Q: What does PET-OMat-S (machine-learned potential) give for tantalum aluminum carbide (Ta5Al2C3) [R-3m, No. 166]?
A: The volume is 13.9 Å^3/atom.

Q: What does PET-MAD-S 1.6 (machine-learned potential) give for KSbSe2 [P2/c]?
A: The volume is 33.2 Å^3/atom.
Experiment gives KSbSe2 (P-1) a volume of 30.48 Å³/atom (diffraction).